## MoRhPt₂Al₄ (No. 99)
DFT (PBEsol) results
remark: without LO-TO splitting
highest zone-center phonon frequency: 360 cm-1

## BN (No. 187), -1.5% uniaxial strain along [1-100]
r2SCAN+rVV10 results
remark: without LO-TO splitting
highest zone-center phonon frequency: 1419 cm-1
experimental value: unstrained BN (hexagonal, P63/mmc): highest zone-centre phonon = 1370 cm⁻¹ (Lorentz oscillator parameters from literature infrared data)